DFT results

Crystal; Symmetry; System; expt.; Functional; Volume [Å³ per atom]
ordered CdSe0.8S0.2; P3m1; -; -; r2SCAN+rVV10; 27.7
η-Mn3N2; I4/mmm; -; -; r²SCAN; 10.6
Os3Mn2Si; I4/mmm; -; -; r²SCAN; 13.1
NiCo3Mo3ZrSi4; P1; -; -; r²SCAN; 12.6
Y4C2Se; R-3m; -; -; rev-vdW-DF2; 21.5
Pd2LaBa; Pbcm; -; -; r²SCAN; 28.2
RhAsSe; R-3; -; -; r2SCAN+rVV10; 17.6
GdSAt; Pmmn; -; -; r2SCAN+rVV10; 36.4
Cd6W5V5Ti2; Pmm2; -; -; r²SCAN; 17.2
AuFe8B8; Pmmn; -; -; r²SCAN; 8.6
Al3Ra; Cmcm; nonmagnetic calculation; -; r²SCAN; 27.7
Ca2NiSi3; Fmmm; -; -; r²SCAN; 19.9
AlY4LiSi2; I4/mcm; -; -; r²SCAN; 24.3
TaLaO4; Pna21; -; TaLaO4 (Cmc21): volume = 13.61 Å³/atom (diffraction); r²SCAN; 13.7
Ti10Ge5N18; Cm; -; -; r²SCAN; 10.6
GeAs; C2/m; -; -; r²SCAN; 25.8
Ga3FeMn2; P4/mmm; -; -; r²SCAN; 13.7
Ca2Ru2O7; Fd-3m; -; -; r2SCAN+rVV10; 11.9
SmLiSi; P4/nmm; -; -; r2SCAN+rVV10; 20.7
Cu3SeI2; Imm2; -; -; r²SCAN; 24.8
In2BiO3F3; Pbcm; -; -; r2SCAN+rVV10; 13.2
RuErH5; C2/m; -; -; r²SCAN; 9.3
AlCrO3; C2/c; -; -; HSE06; 10.0
LiRuZnSb; F-43m; -; -; r2SCAN+rVV10; 15.1